Computed values

orthorhombic Ga2HfSn4Zr [Cmmm], 1/1 superlattice by OFR2 (remark: doubtful: it includes the strain energy of another functional's geometry) -> energy of formation -0.1 eV per atom
tetragonal aluminum arsenide [P42/mnm] by LDA -> energy of formation -0.4 eV per atom [lab value: AlAs (F-43m): formation enthalpy = -27.8 kcal/mol (298 K)]
rhombohedral SSc2Sn [R-3m] by r²SCAN (remark: doubtful: it includes the strain energy of another functional's geometry) -> energy of formation -1.3 eV per atom
rhombohedral cadmium germanium phosphide [R3m] by GGA-PBEsol -> energy of formation 0.1 eV per atom [lab value: CdGeP2 (I-42d): formation enthalpy = -97.2 kJ/mol]
hexagonal Bi2N2Pb3Sr3 [P-6m2], 1/1 superlattice by r2SCAN+rVV10 -> energy of formation -0.5 eV per atom
monoclinic BCSc6 [P2/c], 2/2 superlattice by PET-OMat-S (machine-learned potential) -> energy of formation -0.1 eV per atom
monoclinic HfSeTe3Ti [Pm] by r2SCAN+rVV10 (remark: doubtful: it includes the strain energy of another functional's geometry) -> energy of formation -1.0 eV per atom
rhombohedral CuNi5Sb2 [R-3m] by LDA (remark: doubtful: it includes the strain energy of another functional's geometry) -> energy of formation -0.1 eV per atom
CuAgAl2O4 [R-3m], 2 + 2 superlattice by optB86b-vdW (remark: doubtful: it includes the strain energy of another functional's geometry) -> energy of formation -2.2 eV per atom
tetragonal copper aluminum ditelluride [I-42d] by GGA-PBEsol -> energy of formation -0.3 eV per atom
monoclinic Co4NiPt [P21/m], 4/4 superlattice by SOGGA (remark: doubtful: it includes the strain energy of another functional's geometry) -> energy of formation 0.0 eV per atom
tetragonal GeSiV2Zr2 [P4mm] by mBEEF (remark: doubtful: it includes the strain energy of another functional's geometry) -> energy of formation -0.7 eV per atom
KNbO3 [Amm2] by r²SCAN -> energy of formation -2.8 eV per atom [lab value: formation enthalpy = -1336 kJ/mol (orthorhombic perovskite, powder, 298 K, oxide melt solution calorimetry with thermochemical cycle)]
LiCoIrSi [R-3m], 2 + 2 superlattice by r2SCAN+rVV10 -> energy of formation -0.5 eV per atom
MgCdTeSe [P4/mmm], 1 + 1 superlattice by SCAN -> energy of formation -0.7 eV per atom
cubic AgPdY2 [Fm-3m] by GGA-PBEsol -> energy of formation -0.6 eV per atom